Nb₂O₅ [P2/m], -2% [010] uniaxial strain
functional: r2SCAN
lattice parameter along the a axis: 3.865 angstrom
b-axis length: 3.775 angstrom
c-axis length: 6.713 angstrom
mass per unit volume: 4.621 g/cm³
average nearest-neighbour interatomic distance: 1.904 angstrom
shortest center-to-vertex distance in the O coordination polyhedron: 1.903 angstrom
measured: Nb2O5 (P2/m): a = 21.08, b = 3.83, c = 19.33 Å (298 K, powder X-ray diffraction, on the paper's own axes); unstrained Nb2O5 (H-Nb2O5, P2/m): density = 4.55 g/cm³